crystal	symmetry	case	theory	remark	atomic volume [Å³/atom]	measured
Sc2AlGaO6	Cm	-	DFT-PBEsol	-	10.9	-
PbSnCe2O6	R3	(0001) in-plane biaxial strain of +2%	PET-OMat-S (machine-learned potential)	doubtful	18.4	-
Mg2PbSeTe2	Imm2	-	DFT-PBEsol	-	34.8	-
Zn4GeSiO8	I-4	-	DFT-PBEsol	-	11.7	-
SnZnN2	R3m	(11-20) in-plane biaxial strain of +1.5%	DFT-PBE	-	14.4	-
TlLa3	Pm-3m	(001) in-plane biaxial strain of +0.5%	DFT-PBEsol	-	30.8	unstrained TlLa3 (Pm-3m): volume 32.39 Å³/atom (diffraction)
NaTaN2	R-3m	-	DFT-PBE	-	14.2	-
SnTiPb2O6	P4mm	-	MACE-MPA-0+D3(BJ) (machine-learned potential)	-	13.2	-
GeBi4Te7	P-3m1	-	rev-vdW-DF2	-	33.3	-
Si2CGe	Cm	(010) in-plane biaxial strain of -2.4%	DFT-PBE	-	14.8	-
GaBPSb	R3m	-	DFT-PBE	-	19.1	-
Mg4SeTe3	P-4m2	-	DFT-PBEsol	-	31.4	-